Computed values

With PBEsol+SOC, we obtain for PuCo2 [Fd-3m] (remark: doubtful) a net magnetization of 0.0 μB/atom. With mTASK, we obtain for MnSnCl6 [P312] (remark: not the ground state) a net magnetization of 0.6 μB/atom. With r2SCAN, we obtain for TiCo7 [P-6m2] ((0001) plane strained biaxially by -1.5%) (remark: doubtful) a net magnetization of 1.2 μB/atom. With BEEF-vdW, we obtain for FeRu2Co2Pt4 [Cm] a net magnetization of 0.9 μB/atom. With LDA (VWN), we obtain for Ni2AuZn [P4/mmm] (at 5 gigapascals) a net magnetization of 0.0 μB/atom. With PBEsol, we obtain for L12-ordered CoPt3 ((110) plane strained biaxially by -1%) a net magnetization of 0.7 μB/atom. In the lab, unstrained Co0.25Pt0.75 (Pm-3m) shows a saturation moment per atom of 0.7 μB. Calculations on CeOBiS2 [P4/nmm] with rev-vdW-DF2+SOC yield a net magnetization of 0.1 μB/atom. With PBEsol, we obtain for L12 PtCo3 a net magnetization of 1.4 μB/atom.